DFT results

With r²SCAN, we obtain for barium platinate (#61) a mean atomic volume of 15 Å³ per atom.
With r²SCAN, we obtain for Pa2GeO6 (#2) a mean atomic volume of 14 Å³ per atom.
With r²SCAN, we obtain for Cu24AsSe9S2 (#1) a mean atomic volume of 16 Å³ per atom.
With r2SCAN+rVV10, we obtain for Mg2CdTe3 (Cc) a mean atomic volume of 34 Å³ per atom.
Calculations on CuW2N3 (#194) with r²SCAN yield a mean atomic volume of 11 Å³ per atom.
Calculations on BiMo2O7 (#13) with r²SCAN yield a mean atomic volume of 13 Å³ per atom.
With r²SCAN, we obtain for Sc2Al2Si2C5 (#166) a mean atomic volume of 11 Å³ per atom.
Calculations on CsInTe2 (#15) with r2SCAN+rVV10 yield a mean atomic volume of 43 Å³ per atom. In the lab, it shows a volume of 42.56 Å³/atom (293 K, diffraction).
With r²SCAN, we obtain for Sc4TcPt11 (#139) a mean atomic volume of 16 Å³ per atom.
Calculations on AlIrV2O8 (#12) with r2SCAN+U yield a mean atomic volume of 11 Å³ per atom.
With optB86b-vdW, we obtain for GaAlTe2 (P-6m2) a mean atomic volume of 31 Å³ per atom.
Calculations on Ti3CN2 (#71) with r²SCAN yield a mean atomic volume of 10 Å³ per atom.
Calculations on Ga4Sb2O9 (#55) with r²SCAN yield a mean atomic volume of 13 Å³ per atom.
With PBE0, we obtain for ordered Ba0.5Ca0.5O2 (#2) a mean atomic volume of 15 Å³ per atom.
Calculations on Cu2WO4 (#15) with r²SCAN yield a mean atomic volume of 12 Å³ per atom. When Cu2WO4 (P1) is measured, the volume is 12.58 Å³/atom (diffraction).
Calculations on SiTe4O4F20 (#82) with r2SCAN+rVV10 yield a mean atomic volume of 16 Å³ per atom.
With r2SCAN+rVV10, we obtain for Sc7In3S12 (P21/m) a mean atomic volume of 22 Å³ per atom.
With r²SCAN, we obtain for ScTa2AlB4 (P63/mmc) a mean atomic volume of 11 Å³ per atom.
Calculations on K2Ba10Sb(BO3)6I (#140) with r²SCAN yield a mean atomic volume of 19 Å³ per atom.
Calculations on molybdenum tetraboride (#164) with r2SCAN+rVV10 yield a mean atomic volume of 9 Å³ per atom.
With r²SCAN, we obtain for TaAlB4 (#63) (spin-restricted) a mean atomic volume of 9 Å³ per atom.
Calculations on silver sulfide (#63) with r²SCAN yield a mean atomic volume of 20 Å³ per atom. When Ag2S (P21/c) is measured, the volume is 18.95 Å³/atom (diffraction).
With r²SCAN, we obtain for actinium oxychloride (#129) a mean atomic volume of 22 Å³ per atom. In the lab, it shows a volume of 21.31 Å³/atom (diffraction).
Calculations on MoAlSi (#153) with r²SCAN yield a mean atomic volume of 14 Å³ per atom.
With r2SCAN+rVV10, we obtain for ordered In0.5Ga0.5Te (#14) a mean atomic volume of 33 Å³ per atom.
With r2SCAN+rVV10, we obtain for Cs4Cu21Au15 (#164) a mean atomic volume of 24 Å³ per atom.
Calculations on SrRuO3(O2) (P-1) with r²SCAN yield a mean atomic volume of 15 Å³ per atom.
With r²SCAN, we obtain for ordered Ta0.5Nb0.5 (#65) a mean atomic volume of 18 Å³ per atom.
Calculations on SnSbF7 (P-1) with r²SCAN yield a mean atomic volume of 15 Å³ per atom.
With r²SCAN, we obtain for La3AlO (Pm-3m) a mean atomic volume of 26 Å³ per atom.
Calculations on inverse trirutile Cr2WO6 (#136) with HSE yield a mean atomic volume of 10 Å³ per atom. In experiments on Cr2WO6 (P42/mnm), the volume is 10.28 Å³/atom (diffraction).
With r2SCAN+rVV10, we obtain for BiCdO2Cl (#11) a mean atomic volume of 19 Å³ per atom. Measurements on it find a volume of 18.65 Å³/atom (293 K, diffraction).